Simulation summary

PBE predicts that the (110) facet of silicon(IV) oxide (space group I-4, no. 82) (film 6.3 angstroms in thickness) has a calculated Eg^dir of 3.435 eV. In experiments on bulk SiO2 (P42/mnm), the optical gap is 8.75 eV (single crystal, 290 K, optical absorption threshold).
HSE06@PBE gives the (11-20) surface of Ca2NCl (space group R-3m) (5.4 Å film) a calculated Eg^dir of 1.585 eV.
HSE06 predicts that the (11-20) facet of ordered Ga0.5Al0.5As0.5Sb0.5 (space group P3m1, no. 156) (film 6.3 angstroms in thickness) has a calculated Eg^dir of 1.580 eV.
HSE06@PBE predicts that the (010) facet of Ga2AlPAs2 (space group Imm2, no. 44) (film 17.8 angstroms in thickness) has a calculated Eg^dir of 2.123 eV.